First-principles data

ordered Hf₀.₅Zr₁.₅Zn (space group P4mm, tetragonal); AM05; volume per atom: 19.6 Å³ per atom
Ca3GeO (space group Imma), +0.75% biaxial strain in the (001) plane; DFT (r2SCAN); volume per atom: 21.1 Å³ per atom; vs lab value: unstrained Ca3GeO (Pm-3m): volume 21.14 Å³/atom (diffraction)